Calculated properties

compound; space group; system; theory; remark; result; experimental value
LuScTa₂O₈; P2; uniaxial [001] strain of -1%; DFT (PBEsol); -; mean atomic volume 11.8 Å³/atom; -
W₂SSe₃; P3m1; uniaxial [1-100] strain of -1%; vdW-DF-C09; -; theoretical minimum direct band gap 1.408 eV; -
Ti2CN; P4/mmm; +3% biaxial strain in the (001) plane; GFN1-xTB (tight binding); -; "E(ε) − E(0) 22.99 meV/atom; average in-plane stress (tensile positive) 11.89 GPa"; -
TaAl; C2/m; -; DFT (PBE); doubtful: it includes the strain energy of another functional's geometry; formation energy -0.11 eV/atom; TaAl (phase not stated): formation enthalpy = -19.2 kcal/mol (298 K)
ZnSiN₂; R3m; -; rVV10; -; theoretical minimum direct band gap 0.787 eV; -
Ge2SiN4; I-42d; +2% biaxial strain in the (001) plane; DFT-LDA; doubtful; hole eff. mass (directional harmonic avg.) 1.459 m_e; -
Hf₄CN₂; I-4m2; uniaxial [110] strain of -1.5%; DFT (PBE); -; "density of states within about 0.2 eV of the Fermi energy 0.563 states/eV per atom; E(ε) − E(0) 2.549 meV/atom; stress along the uniaxial loading direction (positive for tension) -3.954 GPa"; -
MnCo₅Pd₂; P3m1; -; MACE-MPA-0 (machine-learned potential); -; formation energy 0.09 eV/atom; -
CdPbSSe; R3m; -; r2SCAN meta-GGA; doubtful: it includes the strain energy of another functional's geometry; formation energy -0.67 eV/atom; -
Cd₆S₃Se₂Te; P31m; -; DFT (PBE); -; electron effective mass 0.08 m_e; -
MgZnSi2As4; I-4; -3.6% uniaxial strain along [110], other dimensions held; MACE-MPA-0 (machine-learned potential); -; "E(ε) − E(0) 11.16 meV/atom; stress along the uniaxial loading direction (positive for tension) -4.359 GPa"; -
BiTaO₄; Pbcn; -; optB88-vdW; -; theoretical minimum direct band gap 3.147 eV; BiTaO4 (P-1): band gap = 2.77 eV (powder, UV-visible diffuse reflectance)
CaTiCd₄Sb₄; P2/m; +2.4% strain along [010], no Poisson relaxation; PET-OMat-S (machine-learned potential); -; "E(ε) − E(0) 3.106 meV/atom; stress along the uniaxial loading direction (positive for tension) 1.424 GPa"; -
CoNiSi₄; R-3m; uniaxial [0001] strain of +3%; DFT (PBE); -; "density of states within about 0.2 eV of the Fermi energy 0.204 states/eV per atom; E(ε) − E(0) 8.956 meV/atom; stress along the uniaxial loading direction (positive for tension) 7.013 GPa"; -
Cd2SSe; -; sheet; PET-OMAD-S (machine-learned potential); without LO-TO splitting; highest-frequency Γ mode without LO–TO splitting 225 cm^-1; -
delafossite AgInO2; R-3m; -; DFT (PBEsol); without LO-TO splitting; highest-frequency Γ mode without LO–TO splitting 601 cm^-1; highest zone-centre phonon = 614 cm⁻¹ (3-layer polytype, powder, Raman)
Pb5S4Te; I4/m; -; PBE0@PBE; -; theoretical minimum direct band gap 1.141 eV; -
FePtPd₆; P4/mmm; at the lattice parameters of FePtNi₆; DFT (PBEsol); -; "nearest-neighbor distance averaged over all atoms 2.476 angstrom; avg. NN distance at the Pd site (12 neighbors) 2.511 angstrom"; -
ScInAl₄N₆; Cm; (010) in-plane biaxial strain of +0.75%; DFT (PBEsol); -; "E(ε) − E(0) 1.053 meV/atom; average in-plane stress (tensile positive) 2.263 GPa"; -
RuCo₂NiSi₈; Cmmm; -; PET-OMat-S (machine-learned potential); -; formation energy -0.39 eV/atom; -
MgMnSe₂; P-4m2; -; PET-OMat-S (machine-learned potential); -; K0 46 GPa; -
Hf₄S₇Se; R3m; -; DFT (PBE); -; hole eff. mass (directional harmonic avg.) 0.503 m_e; -
LaTiAl₂O₆; P4/mmm; -; MACE-MPA-0 (machine-learned potential); -; mean atomic volume 10.4 Å³/atom; -
WTaCSi; R3m; -; DFT (PBEsol); -; formation energy -0.20 eV/atom; -